Simulation summary

Al3 B1 C1 Pt3 (Amm2, orthorhombic) | PET-OMat-S (machine-learned potential) | mean atomic volume: 15.0 Å^3/atom
rock-salt CaSe (Fm-3m), +2.4% uniaxial strain along [111], other dimensions held | GGA-PBEsol (remark: without LO-TO splitting) | highest-frequency Γ mode without LO–TO splitting: 174 cm-1 [measured: unstrained CaSe (Fm-3m): highest zone-centre phonon 168 cm⁻¹ (single crystal, infrared reflection)]